DFT results

## trigonal ordered Mg0.5Zn0.5Se (P3m1, trigonal), Br substituting for Se (next to 1 Mg and 3 Zn), under -0.8% of biaxial strain in the (0001) plane, 1 in 18
DFT (PBE) results
calculated widest gap near the Fermi level: 1.906 eV
calculated gap between filled and empty levels: 0.000 eV

## Ta2O5 (Cmmm)
HSE06@PBE results
calculated widest gap near the Fermi level: 3.943 eV
calculated gap between filled and empty levels: 3.943 eV
observed: Ta2O5 (phase not stated): band gap 3.9 eV

## rhombohedral ordered Ga0.5Al1.5O3 (R3, rhombohedral)
HSE03 results
calculated widest gap near the Fermi level: 6.845 eV
calculated gap between filled and empty levels: 6.845 eV
observed: Ga0.5Al1.5O3 (alloy, R-3c): band gap 7.88 eV (film, XPS energy-loss onset)

## trigonal ordered W0.5Mo0.5S0.5Se1.5 (P3m1, trigonal), neutral W on the Mo site, 24-atom cell
optB88-vdW results
calculated widest gap near the Fermi level: 0.719 eV
calculated gap between filled and empty levels: 0.719 eV

## tetragonal sodium lanthanum oxide (I41/amd, tetragonal), Ca substituting for Na, 1 in 8
DFT (r2SCAN) results
calculated widest gap near the Fermi level: 3.475 eV
calculated gap between filled and empty levels: 0.000 eV

## trigonal ordered W0.25Mo0.75SSe (P3m1, trigonal)
PBE+D3(BJ) results
calculated widest gap near the Fermi level: 0.478 eV
calculated gap between filled and empty levels: 0.478 eV

## Cs2PdHgI6 (I4/mmm), neutral Hg vacancy, 40-atom cell
DFT (r2SCAN) results
calculated widest gap near the Fermi level: 0.321 eV
calculated gap between filled and empty levels: 0.321 eV

## SiS2, Se substituting for S in a sheet, 1 in 24
PBE+D4 results
calculated widest gap near the Fermi level: 1.595 eV
calculated gap between filled and empty levels: 1.595 eV

## trigonal GeBiSb3Te7 (P3m1, trigonal), neutral Te-site vacancy (site 6 of 7), 36-atom cell
DFT (LDA) results
calculated widest gap near the Fermi level: 0.236 eV
calculated gap between filled and empty levels: 0.236 eV

## orthorhombic ordered HfSn0.5Si0.5O4 (Cmm2, orthorhombic), neutral O-site vacancy (site 4 of 4), 24-atom cell
HSE06@PBE results
calculated widest gap near the Fermi level: 2.969 eV
calculated gap between filled and empty levels: 2.969 eV

## SnSSe, F substituting for S in a sheet, 8.33% F
DFT (PBE) results
calculated widest gap near the Fermi level: 0.892 eV
calculated gap between filled and empty levels: 0.000 eV

## LiGaSe2 (Pna21)
PBEsol+D3(BJ) results
calculated widest gap near the Fermi level: 2.191 eV
calculated gap between filled and empty levels: 2.191 eV
observed: band gap 3.66 eV (at 80 K, from the optical absorption edge, on a single crystal)

## willemite-II silicon nitride, neutral H interstitial, 28-atom cell
PBEsol+D3(BJ) results
calculated widest gap near the Fermi level: 3.799 eV
calculated gap between filled and empty levels: 0.000 eV
observed: undoped Si3N4 (cubic spinel, Fd-3m): band gap 4.8 eV (powder, soft X-ray absorption and emission spectroscopy)

## orthorhombic Cs2Ni3Se4 (Fmmm, orthorhombic)
hybrid DFT (HSE06) results
calculated widest gap near the Fermi level: 2.189 eV
calculated gap between filled and empty levels: 2.189 eV

## rhombohedral B2Al3P4As (R3m, rhombohedral), neutral B on the Al site (site 3 of 3), 40-atom cell
AM05 results
calculated widest gap near the Fermi level: 0.213 eV
calculated gap between filled and empty levels: 0.213 eV

## ScInN2 (P2/m), neutral In vacancy (site 1 of 2), 24-atom cell
DFT (PBEsol) results
calculated widest gap near the Fermi level: 1.504 eV
calculated gap between filled and empty levels: 0.000 eV